Calculated properties

compound  space group  system  method  remark  computed energy gap [eV]  observed
GaAlBP3  Cm, monoclinic  keeping the GaAlBAs3 lattice  evGW@r²SCAN  -  2.01  -
SiC2N4  Pn-3m, cubic  -  DFT (PBEsol)  -  4.22  -
Li2CuAsS4  I-42m, tetragonal  -  PBEsol0  -  2.73  -
La2Pd4Al3Si  P-4m2, tetragonal  +2.4% (100) biaxial strain, out-of-plane dimension fixed  DFT (r2SCAN)  -  0.00  -
ScIrRu2  P4/mmm, tetragonal  -  HSEsol  -  0.00  -
ordered Sn0.125Ge0.125Si0.75  I-4, tetragonal  -  r²SCAN-L  -  0.74  -
Li3CrO3H3  R3, rhombohedral  -  DD-RSH-CAM  -  4.07  -
Zr2AuIn3  R-3m, rhombohedral  -  hybrid DFT (HSE06)  -  0.00  -
chalcostibite CuSbS2  -  at p = 4.5 GPa  r²SCANh  -  1.69  CuSbS2 (Pnma) at ambient pressure: band gap = 1.5 eV (approximate)
Mg5Zr3  I4/mmm, tetragonal  -1.5% biaxial strain parallel to (001)  DFT-LDA  -  0.00  -
MgGaF5  C2/c  -2.4% biaxial strain in the (100) plane  hybrid DFT (HSE06)  -  7.99  -
CdI2-type NiO2  -  uniaxial strain ∥ [0001]: +3%, transverse dimensions constant  optB86b-vdW  doubtful: it relaxed to a cell whose proportions differ from the given one's by over 8%  0.81  -
TaWB  P4/mbm, tetragonal  -  HISS  -  0.00  -
AgZn5Ga4  R-3m, rhombohedral  -  hybrid DFT (HSE06)  -  0.00  -
TlSeO2F  P21/m, monoclinic  keeping the KSeO2F lattice  DFT (r2SCAN)  -  2.73  -
ordered Ta0.5Nb0.5As  Pc, monoclinic  -  DFT (r2SCAN)  -  0.00  -
In6CN2  C2/m, monoclinic  -  BLYP  -  0.00  -
AgCuGa2Te3Se  Pc, monoclinic  -  hybrid DFT (HSE06)  -  0.35  -
SrGa2Te4  Cccm  -  DFT (PBEsol)  -  0.21  SrGa2Te4 (I4/mcm): band gap = 0.93 eV (powder, 295 K, diffuse reflectance)
C8H6Te2  P21/c, monoclinic  at p = 0.5 GPa  HSE06+D3  -  2.69  -
NbMoWReSe8  Pmm2, orthorhombic  +0.75% biaxial strain parallel to (010)  DFT (r2SCAN)  -  0.00  -
V5Se2S2  C2/m, monoclinic  +3.6% biaxial strain parallel to (001)  HSE12s  -  0.00  -
InNbF8  Amm2, orthorhombic  -  evGW0@r²SCAN  -  8.09  -
GeZrO3  R3m, rhombohedral  -  hybrid DFT (HSE06)  -  4.72  -
Na4GaBr5  C2/m, monoclinic  -  GW (G0W0@r²SCAN)  -  5.31  -
Hf2Ge  I4/mcm  +1% uniaxial strain along [001]  HSE12s+SOC  -  0.00  unstrained Hf2Ge (I4/mcm): band gap = 0 eV (metallic, no gap)
Hf2CrRh  P4/mmm  -  r²SCAN+SOC  -  0.00  -
MnIr2Sn4  R-3m, rhombohedral  -  hybrid DFT (HSE06)  not the ground state; doubtful: it relaxed to a cell whose proportions differ from the given one's by over 8%  0.00  -
H6NiO3F3  R3m, rhombohedral  -  HSE03  -  0.00  -
scheelite GdNbO4  -  +2.4% biaxial strain parallel to (001)  hybrid DFT (HSE06)  -  5.44  unstrained GdNbO4 (monoclinic fergusonite, C2/c): band gap = 4.93 eV (powder, UV-vis diffuse reflectance)
Ga5B3N7As  P3m1, trigonal  -  hybrid DFT (HSE06)  -  0.00  -
Sc5Sb4Se  I4/m  on the lattice of Sc5Sb4Te  HSEsol  -  0.00  -